At the GGA-PBEsol level, MgAuP (No. 129) shows a V/N of 17.6 Å3/atom.
According to PET-MAD-S 1.6 (machine-learned potential), ZnPtSb (No. 216) has a ΔHf of -0.45 eV/atom.
According to HSE, Ag₂CdGeTe₂Se₂ (No. 5) (remark: doubtful: it includes the strain energy of another functional's geometry) has a mixing energy relative to Ag₂CdGeTe₄ and Ag₂CdGeSe₄ in the I4̄2m structure of 6.647 meV per atom.
At the r²SCAN level, AgCuZnSnTe4 (I-4) shows a mass density of 5.920 g/cm^3, an average distance from each atom to its closest neighbor of 2.636 angstrom, an a of 6.235 angstrom, a unit-cell edge length c of 12.49 angstrom and a mean distance d_avg of the 4 nearest atoms from the Sn site of 2.812 angstrom.
At the GGA-PBEsol level, BaLaPd₂As₂ (No. 164) shows a room-temperature resistivity of 26.0 micro-ohm cm.
According to MACE-MPA-0+D3(BJ) (machine-learned potential), CaN₂Cl₂ (No. 12) (biaxially strained by +1.6% in the (001) plane) has an E(ε) − E(0) of 0.981 meV per atom and a direction-averaged in-plane stress σip (positive for tension) of 0.374 GPa.
According to r²SCAN+rVV10, LaScO₃ (No. 11) has a V/N of 15.7 Å3/atom. When LaScO3 (Pnma) is measured, the volume is 13.31 Å³/atom (diffraction).
At the HSE level, Cd₄SeTe₃ (No. 6) (remark: without LO-TO splitting) shows a highest phonon wavenumber at q = 0 (without LO–TO splitting) of 170 cm⁻¹.
According to PBE0+SOC, ZnSnO3 (Amm2) (on the lattice of ZnGeO3) has a lowest optical phonon frequency at Γ (imaginary shown as negative) of -159.8 cm⁻¹.
At the r²SCAN level, LaHgPO (No. 129) shows a me* of 0.25 m0.
According to PBEsol+DMFT, Ni₃Cu₂ (No. 166) (at 8 GPa) has a long-time d-shell moment in the paramagnet (maximum over sites) of 0.289 Bohr magnetons, a maximum equal-time d-shell moment of 1.024 Bohr magnetons and a quasiparticle mass enhancement 1/Z of 2.056.
According to GGA-PBEsol, 33R-SiC (biaxially strained by +1% in the (112̄0) plane) has a static dielectric constant ε0 of 10.7. Experimentally, unstrained SiC (α, hexagonal, P63mc) has a static permittivity of 10.2 (at 1 MHz).
According to r²SCAN, CaBiAsO6 (P312) has a mass density of 5.915 g/cm^3, an average distance from each atom to its closest neighbor of 1.939 angstrom, an a of 5.204 angstrom, a unit-cell edge length c of 5.026 angstrom and a mean distance d_avg of the 6 nearest atoms from the Ca site of 2.401 angstrom.
According to rSCAN, TaW (P4/nmm) has a V/N of 16.9 Å3/atom.
According to HSE, BaMnSn (No. 129) has a K0 of 34 GPa.
According to MACE-MPA-0 (machine-learned potential), Cs₂CdS₂ (No. 72) (remark: without LO-TO splitting) has a highest phonon wavenumber at q = 0 (without LO–TO splitting) of 247 cm⁻¹.